First-principles data

formula & space group & system & theory & remark & result & experiment \\
\hline
zirconium tetrachloride (ZrCl$_{4}$) & P2/c, No. 13 & uniaxially strained by -1.5% along [010] & DFT-r2SCAN & doubtful & CBM effective mass 3.10 m_e & - \\
manganese(II) oxide (MnO) & R$\bar{3}$m, No. 166 & - & DFT-PBEsol & doubtful & theoretical bandgap energy 0.89 eV & MnO (Fm-3m): band gap 3.6 eV (298 K) \\
CdZn$_{3}$Se$_{2}$Te$_{2}$ & Pm, No. 6 & - & MACE-MPA-0 (machine-learned potential) & - & bulk elastic modulus 45 GPa & - \\
SnGeSiN$_{4}$ & Pm, No. 6 & - & PET-OMat-S+D3(BJ) (machine-learned potential) & - & isotropic shear modulus μ (Hill approximation) 62.62 GPa; Hill Young's modulus E$_{H}$ 160.4 GPa; Poisson's ratio (Voigt–Reuss–Hill average) 0.281; empirically predicted hardness H$_{V}$ 9.456 GPa; isotropic aggregate V$_{P}$ 6.334 km/s; transverse elastic wave velocity in the polycrystal 3.496 km/s & - \\
FeCo2Si6 & P-3m1 & - & SevenNet-l3i5 (machine-learned potential) & - & bulk elastic modulus 182 GPa & - \\
Ba$_{2}$ZrSi$_{2}$O$_{8}$ & P4bm, No. 100 & +3% biaxial strain parallel to (001), zero out-of-plane strain & DFT-PBE & - & total energy per atom referenced to zero strain 20.08 meV per atom; average in-plane stress (tensile positive) 6.567 GPa & - \\
Hf3SiSe8 & C2/m & - & PET-MAD-S 1.6 (machine-learned potential) & - & lowest optical phonon frequency at Γ (imaginary shown as negative) -103.6 cm⁻¹ & - \\
TiPtCuAl$_{3}$ & Amm2, No. 38 & - & PET-MAD-S 1.6 (machine-learned potential) & - & V/N 14.5 Å³/atom & - \\
Y$_{2}$Ga$_{2}$AlInN$_{6}$ & P1, No. 1 & ordering with P1 symmetry, 50% of pairs unlike & r2SCAN+D3(BJ)-ATM & - & energy per atom referenced to the P1-ordered phase with 71% unlike pairs -4.463 meV per atom & - \\
CrSi2 & Fm-3m & - & DFT-PBE & - & DOS within ~0.2 eV of E$_{F}$ 0.660 states/eV per atom; mean Fermi speed 4.839 10⁵ m/s; DOS spin polarization near E$_{F}$ -7.72 %; largest local magnetic moment (spin contribution) 2.460 μB; structural energy difference relative to the P6422 form 533.6 meV per atom & - \\
Hg$_{6}$PAs & P$\bar{6}$m2, No. 187 & under an applied pressure of 2 GPa & revPBE & - & DOS within ~0.2 eV of E$_{F}$ 0.454 states/eV per atom & - \\
AuAlSe$_{2}$ & P6$_{3}$/mmc, No. 194 & - & SevenNet-0 (machine-learned potential) & - & single-crystal elastic constant C44 5.71 GPa; Poisson's ratio (Voigt–Reuss–Hill average) 0.361; isotropic aggregate V$_{P}$ 3.535 km/s; transverse elastic wave velocity in the polycrystal 1.650 km/s; Θ$_{D}$ (elastic) 191.7 K & - \\
SrCuHfO$_{4}$ & I4mm, No. 107 & under an applied pressure of 7.5 GPa & DFT-PBEsol & - & V/N 11.6 Å³/atom & - \\
face-centered cubic rhodium & - & - & LAK & - & DOS within ~0.2 eV of E$_{F}$ 1.370 states/eV per atom; mean Fermi speed 5.875 10⁵ m/s & - \\
Fe2CoNi & P4mm & +4.5% uniaxial strain along [110], other dimensions held & DFT-PBEsol & - & DOS within ~0.4 eV of E$_{F}$ 1.049 states/eV per atom; DOS spin polarization near E$_{F}$ -67.00 %; largest local magnetic moment (spin contribution) 2.749 μB; total energy per atom referenced to zero strain 22.73 meV per atom; uniaxial stress (+ tensile, − compressive) 14.19 GPa & - \\
RuNi & R$\bar{3}$m, No. 166 & (0001) biaxial strain, ε = +1% & LAK & - & V/N 12.9 Å³/atom & - \\
FeB-type hafnium monosilicide & - & uniaxially strained by +1% along [100] & DFT-r2SCAN & - & V/N 17.0 Å³/atom & unstrained HfSi (Pnma): volume 16.97 Å³/atom (diffraction) \\
Mo$_{2}$AlB$_{2}$ & Cmmm, No. 65 & same cell size and shape as Mn$_{2}$AlB$_{2}$ & AM05 & - & DOS within ~0.2 eV of E$_{F}$ 0.297 states/eV per atom & - \\
La$_{2}$AuO$_{4}$ & I4/mmm, No. 139 & - & WC & - & ΔE$_{f}$ -2.65 eV/atom & - \\
Mg$_{2}$ZnO$_{3}$ & Immm, No. 71 & - & rigid-ion Morse (force field) & - & V/N 9.4 Å³/atom & - \\
TiMo2TaO8 & Pmm2 & - & r2SCAN+rVV10 & - & V/N 11.5 Å³/atom & - \\
CdSCl & P2$_{1}$/m, No. 11 & - & PBE+D3(BJ) & - & lowest optical phonon frequency at Γ (imaginary shown as negative) -247.1 cm⁻¹ & - \\
Rh$_{2}$NiCu & Cm, No. 8 & uniaxially strained by +0.75% along [100] & DFT (LDA) & - & d$_{max}$ from Cu to its first coordination shell 2.620 angstrom; average strain perpendicular to the loading direction -0.294 % & - \\
ZrVCN & P4/mmm, No. 123 & - & DFT-PBEsol & doubtful & V/N 10.5 Å³/atom & - \\